HSE06 predicts that Cu2Ga2Te3Se (C2, No. 5) has a theoretical VBM–CBM gap of 1.34 eV.
r2SCAN+rVV10 gives Sr5Sb2O2 (Ima2, No. 46) a V/N of 29.2 Å³/atom.
r2SCAN+rVV10 gives Bi2InTe4 (R-3m, No. 166) an elongation of the equilibrium crystal shape of 1, a flatness of the minimum-surface-energy crystal shape of 2.15, an area fraction of the dominant facet family in the Wulff shape of 45 %, a surface energy weighted by Wulff facet area fractions of 0.28 J/m2, a nanoparticle formation energy (size 5 nm) of -0.197 eV atom⁻¹ and an ECS sphericity of 0.83.
HSE06 gives Ba3Sb2O (Pbam) a theoretical minimum direct band gap of 1.04 eV and a theoretical E_gap with SO coupling of 0.89 eV.
r²SCAN predicts that Ti8ON4 (R-3m, No. 166) has a magnetic moment of 0.00 μB/atom.
the study of adsorption in HSE06+D4 (starting from r2SCAN's structures) gives the (100) surface of Ca4Sb2S (I-42d) (remark: at this coverage) a H adsorption energy (HSE06+D4) of 0.43 eV.
HSE06 predicts that Y5CuS4 (C2/m, No. 12) has a theoretical VBM–CBM gap of 0.00 eV.
r2SCAN+rVV10 predicts that Zr3AlC2 (P-3m1, No. 164) has a surface energy weighted by Wulff facet area fractions of 1.939 J/m2, a flatness of the minimum-surface-energy crystal shape of 1.07, an elongation of the equilibrium crystal shape of 1, an ECS sphericity of 0.86 and a nanoparticle formation energy (size 5 nm) of -0.587 eV atom⁻¹.
r2SCAN, against HSE06's band edges predicts that a bismuth dopant on a silicon site (Bi_Si) in Zn2SiO4-II has a donor CTL below the CB minimum of 2.50 eV, an acceptor level above the VBM of 3.18 eV and a depth of the deepest CTL from the closest band edge of 2.24 eV.
r2SCAN+rVV10 gives CaLa2WO7 (P21/c) a formation energy of -3.32 eV atom⁻¹.
BEEF-vdW gives NbFeAl (Cmcm, No. 63) a magnetic moment of 0.00 μB/atom.
r²SCAN predicts that antiperovskite Mn3ZnN (remark: the magnetic order is undecided) has a saturation magnetization of 0.00 T, a magnitude of the spin polarization at the Fermi level of 0.00 % and an energetic preference for ferromagnetism over the lowest-lying alternative ordering of -1 meV per magnetic atom.
r²SCAN gives Sc8In7HfF48 (R-3, No. 148) a density ρ of 3.77 g/cm³, a formation energy ΔEcp relative to the most competing phases of 32 meV per atom and a crystal binding energy relative to isolated atoms of 5.11 eV atom⁻¹.
r²SCAN gives GdHg5 (P-62m, No. 189) a maximum local magnetic moment of 7.13 μ_B, a saturation magnetization of 0.00 T, a magnitude of the spin polarization at the Fermi level of 0.00 % and an energetic preference for ferromagnetism over the lowest-lying alternative ordering of -15 meV per magnetic atom.
PBEsol predicts that Y2Ni2Cu(013) (Immm, No. 71) (no spin) has a surface energy per unit area of 1.40 J/m2.
r²SCAN predicts that Pb5Zr2Ti3O15 (Cm, No. 8) has a density ρ of 7.88 g/cm³, a formation energy ΔEcp relative to the most competing phases of 25 meV per atom and a crystal binding energy relative to isolated atoms of 5.88 eV atom⁻¹.
r²SCAN gives LaMgPd (P-62m, No. 189) a B0 of 63 GPa.
r²SCAN gives Sr4Al6O12S (I-43m, No. 217) a density ρ of 3.07 g/cm³, a formation energy ΔEcp relative to the most competing phases of 9 meV per atom and a crystal binding energy relative to isolated atoms of 6.10 eV atom⁻¹.
When Zr3GeO8 (I-42m) is measured, the volume is 10.91 Å³/atom (diffraction). PBEsol predicts that Zr3GeO8 (I-42m, No. 121) has a V/N of 10.9 Å³/atom.
HSE06 gives MnAl31Bi16P16 (C2, No. 5) a theoretical VBM–CBM gap of 0.35 eV.
r²SCAN predicts that LiRh2Si2 (P4/mbm, No. 127) has a density ρ of 6.68 g/cm³, a formation energy ΔEcp relative to the most competing phases of 2 meV per atom, a crystal binding energy relative to isolated atoms of 5.14 eV atom⁻¹ and an electronic density of states at the Fermi level N(EF) of 0.21 per eV per atom.
r²SCAN gives PdZnIn(101) (Pnma, No. 62) a surface energy per unit area of 0.93 J/m2.
r²SCAN predicts that Hg3BeS4 (I-42m, No. 121) has a V/N of 22.4 Å³/atom.
r²SCAN predicts that the (170) surface of YNiGa2 (Cmcm) (no spin) has a surface energy per unit area of 1.42 J/m2.